Computed values

At the r²SCAN+U level, SnMnY$_2$O$_6$ (R3) shows a nearest neighbours (Sn–O) of 2.05 Å, a nearest neighbours (Mn–O) of 2.12 Å and a nearest neighbours (Y–O) of 2.22 Å.
At the r2SCAN meta-GGA level, GaHfSi (Cmcm) shows an interband ε2 (3 eV) of 24 and an interband ε2 (5 eV) of 13.
At the r²SCAN+U level, ReMnSr$_2$O$_6$ (P2$_1$/c) shows a net magnetic moment of 0.40 μB/atom. Experimentally, it has a saturation moment per atom of 0.28 μB (double perovskite, 4.2 K, at 5 T).
At the r²SCAN+rVV10 level, Hg$_3$AsSe$_4$I (P6$_3$mc) shows a quadrupole coupling size (I) of 88.7 MHz and a highest NQR line (I) of 26.6 MHz.
According to r²SCAN+U, CdNiTe$_2$O$_6$ (P1) has an electron density of states mass of 2.2 m_e, an effective density of conduction states at 300 K of 8.4e+19 per cm³, a distance to the next conduction band of its spin of 0.21 eV, a hole mass of 1.8 m_e, a hole density of states mass of 1.8 m_e and an effective density of valence states at 300 K of 6.3e+19 per cm³.
According to r2SCAN meta-GGA, Sr2Mg4SnGe3 (P-4m2) has a mean Bader charge (Sr) of 1.37 e, a mean Bader charge (Mg) of 1.49 e, a mean Bader charge (Sn) of -1.50 e and a mean Bader charge (Ge) of -2.40 e.
At the r2SCAN meta-GGA level, CuCm$_4$O$_7$ (C2/m) shows a hole mass (along b) of 1.5 m_e, a hole mass (at 14° from the normal to the ab plane) of 12 m_e and a hole mass (at 14° from a) of 16 m_e.
According to r2SCAN meta-GGA, RaAm(PO4)2 (C2/c) has a nearest neighbours (P–O) of 1.53 Å, a nearest neighbours (Am–O) of 2.31 Å and a nearest neighbours (Ra–O) of 2.86 Å.
At the HSE06 hybrid DFT level, HfBaF$_6$ (Cmme) shows a computed band gap of 9.53 eV.
According to r²SCAN+rVV10, Sb2Se3 (P21/m) has a bulk over shear modulus of 2.21, a longitudinal sound speed of 2.81 km/s, a transverse sound speed of 1.49 km/s, a mean sound speed of 1.67 km/s, a Debye temperature of 163 K and a minimum lattice thermal conductivity of 0.35 W/(m K). When Sb2Se3 (Pnma) is measured, the Debye temperature is 177.1 K (calorimetric, PPMS relaxation calorimetry).
According to r²SCAN+U, V$_2$Cu$_3$Bi$_4$O$_{14}$ (P-1) has a mean Bader basin volume (Bi) of 18.6 Å³, a mean Bader basin volume (Cu) of 10.3 Å³, a mean Bader basin volume (V) of 7.5 Å³ and a mean Bader basin volume (O) of 13.5 Å³.
According to r2SCAN meta-GGA, MoRh4 (I4/m) has a mean Bader basin volume (Mo) of 12.6 Å³ and a mean Bader basin volume (Rh) of 14.4 Å³.
At the r²SCAN+rVV10 level, C$_{10}$H$_8$N$_8$ (P-1) shows an electron mass (at 4° from the normal to the ab plane) of 6.4 m_e and an electron mass (at 16° from b) of 23 m_e.
According to r²SCAN+rVV10, Ba$_2$PI (R-3m) has a gap slope with pressure of -86.5 meV/GPa, a computed gap slope with log volume of 2.55 eV, a computed least direct gap slope with log volume of 2.55 eV and a hydrostatic bulk modulus of 29.5 GPa.
According to r2SCAN meta-GGA, Sr2ZrIrO6 (I4/m) has an interband ε2 (0.5 eV) of 1.2, an interband ε2 (0.75 eV) of 0.26, an interband ε2 (1 eV) of 0.08, an interband ε2 (1.25 eV) of 0.02, an interband ε2 (1.5 eV) of 0.00 and an interband ε2 (2 eV) of 0.00.
At the r²SCAN shifted to the HSE06 gap level, Al$_2$S$_3$ (C2/m) shows a refractive index at long wavelengths of 2.46, an electronic permittivity of 6.06, a refractive index at 589 nm of 2.57, a birefringence at long wavelengths of 0.038, a birefringence at 589 nm of 0.047 and an onset of direct absorption at 1 per μm of 3.03 eV.